DFT (r2SCAN) predicts that tetragonal molybdenum monoboride has a volume of 10.3 Å³ per atom. Experiment gives it a volume of 10.23 Å³/atom (diffraction).
DFT (r2SCAN) gives RaGe4O9 [P321] a volume of 13.6 Å³ per atom.
hybrid DFT (HSE06) gives monoclinic LaSc3Te6 [P2_1/m] a volume of 30.1 Å³ per atom.
DFT (r2SCAN) gives tetragonal AgMg2AlS4 [I-42m] a volume of 22.0 Å³ per atom.
DFT (r2SCAN) gives orthorhombic Sr4CoTaO8 [Cmmm] a volume of 13.4 Å³ per atom.
r2SCAN+U gives Cu3Co3Te2O12 [R-3] a volume of 11.0 Å³ per atom.
DFT (r2SCAN) gives monoclinic CuPd5Se8 [C2/m] a volume of 19.6 Å³ per atom.
DFT (r2SCAN) gives MgSc2S4 [Fd-3m] a volume of 21.6 Å³ per atom. When it is measured, the volume is 21.43 Å³/atom (diffraction).
r2SCAN+rVV10 gives monoclinic Cu2CdSiS4 [Pc] a volume of 18.9 Å³ per atom. In experiments on Cu2CdSiS4 (Pmn21), the volume is 19.24 Å³/atom (diffraction).
r2SCAN+rVV10 predicts that monoclinic RaBe(AsO4)F [Cc] has a volume of 13.7 Å³ per atom.
r2SCAN+U gives monoclinic Rb5GdMo4O16 [P2/m] a volume of 18.0 Å³ per atom.
r2SCAN+rVV10 predicts that monoclinic CrBr2Cl [C2/m] has a volume of 25.4 Å³ per atom.
hybrid DFT (HSE06) gives RbPt2S3 [R-3m] a volume of 24.7 Å³ per atom.
DFT (PBEsol) predicts that HoCoGa3Ge [I4mm] has a volume of 16.7 Å³ per atom.
DFT (r2SCAN) gives trigonal Li3Rh2Ga [P-3m1] a volume of 13.3 Å³ per atom.
DFT (r2SCAN) predicts that orthorhombic Tb2PtCu [Pmc2_1] has a volume of 21.8 Å³ per atom.
r2SCAN+U gives AgCuVO4 [Pnma] a volume of 11.9 Å³ per atom.
DFT (r2SCAN) gives half-Heusler YNiSb a volume of 21.1 Å³ per atom. Measurements on it find a volume of 20.96 Å³/atom (diffraction).
r2SCAN+rVV10 gives orthorhombic KAg2TaSe4 [Ama2] a volume of 29.2 Å³ per atom.
DFT (r2SCAN) predicts that monoclinic Sc3SiTe2 [C2/m] has a volume of 24.0 Å³ per atom.
DFT (r2SCAN) predicts that orthorhombic Ca3Ag2Ga9 [Pmmn] has a volume of 19.3 Å³ per atom.
DFT (r2SCAN) predicts that monoclinic Er2Rh2Th2HfO12 [C2/m] has a volume of 13.0 Å³ per atom.
hybrid DFT (HSE06) predicts that wurtzite GaP [P63mc] has a volume of 20.4 Å³ per atom. In experiments on GaP (F-43m), the volume is 20.24 Å³/atom (diffraction).
optB86b-vdW predicts that rhombohedral Tl2SrTe2 [R-3m] has a volume of 36.4 Å³ per atom.